First-principles data

| compound | symmetry | system | functional | remark | volume [Å3/atom] | measured |
|---|---|---|---|---|---|---|
| NbV₂Al₃ | C2/m | - | r2SCAN+SOC | - | 15.0 | - |
| CeSnO₄ | P4/mmm | -1.5% biaxial strain in the (001) plane | HSE06 | - | 11.7 | - |
| FeCr2S4 | C2/m | at 3 GPa | PBEsol | - | 12.6 | FeCr2S4 (Fd-3m) at ambient pressure: volume 17.85 Å³/atom (diffraction) |
| LaNiSi | Fdd2 | - | SCAN+rVV10 | - | 20.0 | - |
| HgTl₂PbBr₄ | C2/m | - | PET-OMat-S (machine-learned potential) | - | 37.2 | - |
| KHI₂ | I4/mcm | - | PET-OMat-S (machine-learned potential) | - | 37.1 | - |
| CsMg₄PAs₂ | P4/mmm | - | HSE06 | - | 26.4 | - |
| ordered Ba₀.₁₂₅Sr₀.₈₇₅Ge₂ | Pm | - | PBEsol | - | 26.3 | - |
| NaCl-type AgCl | - | - | PBEsol | - | 20.2 | volume 21.33 Å³/atom (diffraction) |
| RhIn | R3̄m | - | r2SCAN | - | 16.5 | RhIn (Pm-3m): volume 16.32 Å³/atom (diffraction) |
| WCrO₄ | Immm | - | PET-OMat-S (machine-learned potential) | doubtful: it relaxed to a cell whose proportions differ from the given one's by over 8% | 11.3 | - |
| TaW₂Mo | C2/m | - | HISS | - | 16.1 | - |
| NaCa₃Zn₂ | P4mm | - | r2SCAN | - | 29.6 | - |
| ordered GaP₀.₂As₀.₄Sb₀.₄ | Imm2 | - | HSE12s | - | 24.6 | - |
| ordered In₀.₂₅Al₀.₇₅P₀.₅As₀.₅ | R3m | at 4 GPa | r2SCAN | - | 21.9 | - |
| TaNi5 | P-62m | -4.5% uniaxial strain along [0001] | MACE-MPA-0 (machine-learned potential) | - | 11.7 | - |
| MgMoN₂ | P6₃/mmc | -1% uniaxial strain along [0001] | PBEsol | - | 9.5 | unstrained MgMoN2 (P63/mmc): volume 9.68 Å³/atom (298 K, diffraction) |
| Au2AgCoIn2 | P-4m2 | - | PBEsol | not the ground state | 20.2 | - |
| In3Al2P3Sb2 | R3m | - | r2SCAN | - | 27.1 | - |
| Ca₃SiO | Imma | - | PBEsol | - | 20.2 | Ca3SiO (Pnma): volume 20.98 Å³/atom (diffraction) |
| Ba₃SSe₂ | Immm | - | LDA | - | 33.0 | - |
| ordered Ba₀.₅Sr₀.₂₅Ca₀.₂₅Se | Cmmm | - | r2SCAN | - | 33.0 | - |
| SrLaPdIn | F4̄3m | - | r2SCAN | - | 28.5 | - |
| HgTiO3 | R-3 | - | vdW-DF3-opt2 | - | 12.5 | - |
| AgSnGaF₆ | P3 | -3% biaxial strain in the (0001) plane | BEEF-vdW | - | 15.3 | - |
| NbCrCo | Imma | at 12 GPa | HSE06 | - | 12.3 | - |
| ZnO | R3m | - | HSE06 | - | 11.9 | ZnO (P63mc): volume 11.90 Å³/atom (293 K, diffraction) |
| SrTeSO₆ | R3 | - | rVV10 | - | 21.4 | - |
| Cu₃VSe₃Te | R3m | - | MS-B86bl | - | 22.9 | - |
| chalcopyrite ZnSiP₂ | I4̄2d | - | r2SCAN | - | 18.9 | - |
| hexagonal Ni₃Sn | - | +0.8% biaxial strain in the (10-10) plane | HSE06 | - | 12.6 | unstrained Ni3Sn (P63/mmc): volume 12.89 Å³/atom (diffraction) |
| Sr3Bi2 | R-3 | - | PBEsol | - | 38.9 | - |